Simulation summary

We ran HSEsol on orthorhombic Pt2Cu3Ni3 (Fmmm) and found that its net spin moment is 0.4 μB/atom. When triclinic Zn4CdS3Te2 (P1) is calculated with DFT (PBEsol) (remark: doubtful), the ε(0) is 11. We ran PET-OMAD-S (machine-learned potential) on cubic ScNi5 (F-43m) (under biaxial strain of +0.8% in the (111) plane) (remark: without LO-TO splitting) and found that its ω_max(Γ) is 405 cm^-1. When TaVMoS6 (P3m1) is calculated with r2SCAN+D3(BJ) (remark: doubtful), the lowest zone-center optical phonon frequency (negative if imaginary) is 23.23 cm^-1. When orthorhombic PdCu3 (Cmcm) (same cell size and shape as PdZn3) is calculated with DFT (PBEsol), the ρ(300 K) is 5 μΩ·cm. We ran vdW-DF-cx on TiMoP (Pmmn) (remark: doubtful: it includes the strain energy of another functional's geometry) and found that its ΔE_f is -0.8 eV atom⁻¹. When orthorhombic AgInGa2 (Pmm2) is calculated with DFT (r2SCAN) (remark: doubtful), the density of states N(E) averaged over approximately E_F ± 0.2 eV is 0.393 states/eV per atom and the average Fermi velocity is 9.497 10⁵ m/s. When RbAuS2O8 (P-1) is calculated with DFT (r2SCAN), the ε(0) is 6. Experiment gives unstrained BAs (F-43m) a smallest direct gap of 4.12 eV (298 K, ellipsometry). We ran HISS on c-BAs (+1.5% axial strain in the [001] direction) and found that its calculated minimum direct band gap is 4.467 eV, its strain-induced change in total energy is 2.724 meV atom⁻¹ and its σ (uniaxial, tension positive) is 4.355 GPa. When monoclinic AgBS2 (C2/m) (same cell size and shape as AgBSe2) is calculated with TM, the density of states N(E) averaged over approximately E_F ± 0.2 eV is 0.445 states/eV per atom. We ran OFR2 on NiAl2 (Fm-3m) and found that its ΔE_f is -0.5 eV atom⁻¹. When hexagonal LiVTe2 (P6_3/mmc) (under biaxial strain of -1% in the (0001) plane) is calculated with DFT (r2SCAN) (remark: without LO-TO splitting), the ω_max(Γ) is 337 cm^-1. As measured, NaBF4 (Cmcm) has a = 6.842, b = 6.272, c = 6.795 Å (293 K, synchrotron powder XRD, on the paper's own axes). As measured, NaBF4 (orthorhombic, Cmcm) at ambient pressure has a density of 2.47 g/cm³. We ran hybrid DFT (HSE06) on ferruccite (NaBF4) (Cmcm) (at 4.5 GPa) and found that its a-axis length is 6.584 Å, its cell length b is 5.946 Å, its c is 6.608 Å, its theoretical density is 2.819 g cm⁻³, its mean NN distance is 1.529 Å and its smallest first-neighbour distance of fluorine is 1.391 Å. We ran PBEsol+D3(BJ) on SrCuP (F-43m) and found that its volume per atom is 21 Å³/atom. We ran PET-OMAD-S (machine-learned potential) on monoclinic Sr3YSi4 (Cm) and found that its volume per atom is 25 Å³/atom. When tetragonal Mg2ZnSe2Te (I-4m2) is calculated with PET-OMat-S (machine-learned potential), the elastic tensor component C44 is 19.76 GPa, the ν_VRH is 0.333, the polycrystalline P-wave velocity is 4.080 km/s, the S-wave velocity of the polycrystalline material is 2.044 km/s and the Θ_D (elastic) is 224.5 K. When cubic Mg2NiAu (Fm-3m) (same cell size and shape as Mg2NiCu) is calculated with DFT (LDA), the net spin moment is 0.0 μB/atom. When Ti3ZnC2 (P63/mmc) is calculated with DFT (PBEsol), the ΔE_f is -0.7 eV atom⁻¹. When tetragonal WZnAl2 (I-4m2) (under biaxial strain of -2% in the (001) plane) is calculated with hybrid DFT (HSE06), the volume per atom is 14 Å³/atom. When monoclinic ScWN3 (P2_1/m) is calculated with DFT (r2SCAN), the conduction-band effective mass is 0.73 m_e. When monoclinic AlInSi2O7 (C2) is calculated with AM05, the conduction-band effective mass is 0.43 m_e. We ran DFT (LDA) on cubic CsK3AuCl3 (Pm-3m) and found that its calculated minimum direct band gap is 3.932 eV. In experiments on unstrained BP (zinc blende, F-43m), the highest zone-centre phonon is 794 cm⁻¹ (300 K, Raman scattering). We ran GFN1-xTB (tight binding) on wurtzite BP (P63mc) (-1.6% uniaxial strain along [11-20]) (remark: without LO-TO splitting) and found that its ω_max(Γ) is 806 cm^-1. We ran DFT (r2SCAN) on rhombohedral In3Al2AsSb4 (R3m) and found that its a-axis length is 4.467 Å, its c is 54.65 Å, its theoretical density is 5.067 g cm⁻³, its mean NN distance is 2.682 Å, its smallest first-neighbour distance of arsenic is 2.458 Å and its maximum first-shell bond length around arsenic is 2.704 Å. When monoclinic In2H2O2SeS (Pm) is calculated with DFT (PBEsol), the S-wave velocity of the polycrystalline material is 1.748 km/s and the Θ_D (elastic) is 231.6 K. When tetragonal BaAg2Br8 (I422) (+1% axial strain in the [110] direction) is calculated with DFT (r2SCAN) (remark: doubtful: it relaxed to a cell whose proportions differ from the given one's by over 8%), the calculated minimum direct band gap is 0.317 eV. We ran DFT (r2SCAN) on hexagonal ZrPdSi (P-6m2) and found that its ρ_0λ along c is 10.04 10⁻¹⁶ Ω m². Experiment gives RbScO2 (P63/mmc) at ambient pressure a volume of 14.63 Å³/atom (diffraction). When hexagonal RbScO2 (P6_3/mmc) (at 3 GPa) is calculated with r2SCAN+D3(BJ)-ATM, the volume per atom is 14 Å³/atom. In experiments on BaPt (P63/mmc), the volume is 30.01 Å³/atom (293 K, diffraction). When BaPt (R-3m) is calculated with hybrid DFT (HSE06), the volume per atom is 38 Å³/atom. We ran DFT (r2SCAN) on L10 AuCu (remark: doubtful) and found that its average Fermi velocity is 9.905 10⁵ m/s. When tetragonal Pb4HgTeSe4 (I4/m) is calculated with PET-OMAD-S (machine-learned potential), the ΔE_f is -0.4 eV atom⁻¹. When orthorhombic Sr2CdS3 (Immm) is calculated with DFT (r2SCAN) (remark: doubtful), the hole effective mass m_h* harmonically averaged over directions is 0.696 m_e.